## W3Ir (space group Pm-3n)
GGA-PBE results
calculated band gap: 0.0 eV
expt.: W3Ir (phase not stated): band gap = 0 eV (a metal, no gap)

## O7P2V (space group Cc)
r2SCAN+U results
calculated band gap: 0.9 eV

## Cs2Ni3S4 (space group Fmmm)
HSE results
calculated band gap: 2.4 eV

## Br4CaCs2 (space group I4/mmm)
HSEsol results
calculated band gap: 5.5 eV

## BaPtSi (space group P2_13)
HSE results
calculated band gap: 0.0 eV

## CuPS3 (space group C222_1)
r2SCANh results
calculated band gap: 2.3 eV
expt.: CuPS3 (P42/mnm): band gap = 2.2 eV (298 K, UV-vis diffuse reflectance)

## Cl3Cs2Rb (space group Immm)
DD-r2SCANH with spin-orbit coupling results
calculated band gap: 8.4 eV

## Br6CuRb2Rh (space group Fm-3m)
HSE results
calculated band gap: 1.0 eV